Calculated properties

Calculations on OsTlOCl4 (C2/m) (+2% biaxial strain in the (100) plane) with r2SCAN+rVV10 yield a density of states within about 0.2 eV of the Fermi level of 0.472 states/eV per atom, an energy relative to the unstrained cell of 9.152 meV/atom and a mean in-plane stress, positive in tension of 3.219 GPa.
Calculations on CoNi4 (Immm) with PBEsol+DMFT yield a computed band gap of 0.0 eV.
With LDA, we obtain for H₂SSr₂ (I4/mmm, No. 139) an electron effective mass of 0.46 m_e.
With PBEsol, we obtain for LiZnP (P63mc) a volume of 15 Å³/atom. Experimentally, LiZnP (F-43m) has a volume of 16.08 Å³/atom (diffraction).
With r²SCAN, we obtain for NiRu₂W (P4/mmm, No. 123) (ε_[001] = +2%, uniaxial) a density of states within about 0.2 eV of the Fermi level of 0.543 states/eV per atom, a mean Fermi velocity of 4.881 10⁵ m/s, an energy relative to the unstrained cell of 3.950 meV/atom and a uniaxial stress, positive in tension of 4.930 GPa.
Calculations on Ba₄Hf₃O₁₂Pb (P4/mmm, No. 123) with MACE-MPA-0 (machine-learned potential) yield a lowest optical phonon at the zone centre (negative if imaginary) of 49.23 cm⁻¹.
With r²SCAN, we obtain for K4Ta3NbO12 (Im-3m) an electron effective mass of 0.43 m_e.
With PBEsol, we obtain for Naples yellow (Pb₂Sb₂O₇) (C2/m, No. 12) (remark: without LO-TO splitting) a highest zone-center phonon of 769 cm-1.
With PBEsol, we obtain for AuSb₂Sn (Cmmm, No. 65) a density of states within about 0.2 eV of the Fermi level of 0.459 states/eV per atom and a mean Fermi velocity of 9.376 10⁵ m/s.
With LDA+SOC, we obtain for BaPo (Fm-3m) a volume of 43 Å³/atom.
Calculations on Ag₅Zn (P-6m2, No. 187) with r²SCAN yield a density of states within about 0.2 eV of the Fermi level of 0.279 states/eV per atom, a Drude plasma energy (mean over directions) of 8.623 eV, a Drude plasma energy (in the basal plane) of 8.602 eV, a Drude plasma energy (along c) of 8.665 eV, a resistivity times mean free path, ρλ (mean over directions) of 9.233 10⁻¹⁶ Ω m² and a resistivity times mean free path, ρλ (in the basal plane) of 8.952 10⁻¹⁶ Ω m².
With r²SCAN, we obtain for CoPtSi₂ (Pmn2₁, No. 31) a formation energy of -0.6 eV/atom.
With r²SCAN, we obtain for ordered Sc₀.₂₅Ga₀.₅Al₀.₂₅N (Amm2, No. 38) a lattice constant a of 3.229 Å, a lattice constant b of 6.525 Å, a lattice constant c of 9.072 Å, a density of 4.646 g/cm³, a mean distance to the nearest neighbour of 1.935 Å and a shortest distance from Sc to its first shell of neighbours of 2.027 Å.
With HSE06, we obtain for BHf₃N₂ (Immm, No. 71) (-2.25% (001) biaxial strain) a density of states within about 0.2 eV of the Fermi level of 0.182 states/eV per atom, an energy relative to the unstrained cell of 22.59 meV/atom and a mean in-plane stress, positive in tension of -13.47 GPa.
Calculations on Pd₂PtTe₆ (R-3, No. 148) with PBEsol yield a longitudinal speed of sound in a polycrystal of 3.551 km/s, a transverse speed of sound in a polycrystal of 1.922 km/s and an elastic Debye temperature of 221.3 K.
Calculations on FrLaO2 (P63/mmc) with PET-MAD-S 1.6 (machine-learned potential) yield a volume of 22 Å³/atom.